First-principles data

At the DFT-PBEsol level, NbRu (space group P4/mmm, tetragonal) (-2.4% strain applied along the [110] axis) (remark: doubtful) shows an elastic strain energy of 4.897 meV atom⁻¹.

At the PW91 level, η2-AlCu (biaxially strained by +2.4% in the (001) plane) shows a N(E) within ~0.2 eV of EF of 0.216 states/eV per atom.

According to MACE-MPA-0 (machine-learned potential), Hf3Pt (space group P63/mmc) has a mean atomic volume of 19.9 A^3/atom.

At the PET-MAD-S 1.6 (machine-learned potential) level, WC-type MoN (space group P-6m2) shows a mean atomic volume of 10.1 A^3/atom. Experimentally, MoN (P63mc) has a volume of 10.01 Å³/atom (diffraction).

According to rev-vdW-DF2, PbSnO2 (space group P4mm, tetragonal) has a Voigt–Reuss–Hill shear modulus of 19.90 GPa, a Young's modulus E in the Hill approximation of 50.51 GPa, a single-crystal elastic constant C11 of 82.65 GPa, a single-crystal elastic constant C12 of 75.32 GPa and a single-crystal elastic constant C13 of 16.98 GPa.

At the DFT-r2SCAN level, CaZrAl8 (space group C2/m, monoclinic) shows a N(E) within ~0.2 eV of EF of 0.416 states/eV per atom.

According to DFT-HSE06, WMoS4 (space group P-6m2, hexagonal) (biaxially strained by -2% in the (0001) plane) has a calculated direct band gap of 2.436 eV. In the lab, unstrained Mo0.5W0.5S2 (alloy, P63/mmc) shows a smallest direct gap of 1.86 eV (300 K, A exciton transition energy, exciton binding not added).

At the PBE+D3 level, Sr2CaF6 (space group Immm) (+1.2% biaxial strain in the (001) plane) shows a calculated energy gap of 6.88 eV.

At the DFT-PBEsol level, yttria (Y2O3) (space group Ia-3, cubic) (at the lattice parameters of In2O3) shows an electron effective mass of 0.57 mₑ.

At the DFT-PBEsol level, InGaO3 (space group R32, rhombohedral) shows an a of 5.284 Å, a c lattice constant of 13.92 Å, a mass density of 6.886 g/cm^3, a mean distance to the closest neighbouring atom of 2.031 Å, a minimum first-shell distance around O of 1.981 Å and a longest center-to-vertex distance in the O coordination polyhedron of 2.091 Å.

According to PET-OMAD-S+D3(BJ) (machine-learned potential), AgO4I (space group I-42m, tetragonal) (biaxially strained by +2.4% in the (001) plane) has a mean atomic volume of 15.5 A^3/atom. Experimentally, unstrained AgO4I (I41/a) has a volume of 14.51 Å³/atom (diffraction).

At the DFT-PBEsol level, cubic SrTiO3 (space group Pm-3m) (at 2 GPa) (remark: without LO-TO splitting) shows a top zone-centre optical mode of 545 cm-1. As measured, SrTiO3 (cubic perovskite, Pm-3m) at ambient pressure has a highest zone-centre phonon of 544 cm⁻¹ (single crystal, 300 K, infrared ellipsometry).

According to DFT-PBE, delafossite cuprous aluminate (space group R-3m, rhombohedral) (biaxially strained by -2.4% in the (0001) plane) has an ε(0) of 9.6. In the lab, unstrained CuAlO2 (R-3m) shows a static permittivity of 5.5 (single crystal, along c, polarized infrared reflectance).

According to DFT-PBEsol, MgHgZnTe3 (space group Cm, monoclinic) has a harmonic mean of the directional hole effective masses of 0.162 mₑ and a total energy minus that of the P3m1 configuration in which 33% of pairs are unlike of 0.673 meV atom⁻¹.

According to PBE+D3(BJ), Zn6S2Se3Te (space group Cm) (-3.6% uniaxial strain along [010]) (remark: doubtful) has a harmonic mean of the directional hole effective masses of 0.455 mₑ.

According to PBE+D3(BJ), Mo3ReS8 (space group P-6m2, hexagonal) has a N(E) within ~0.4 eV of EF of 0.254 states/eV per atom.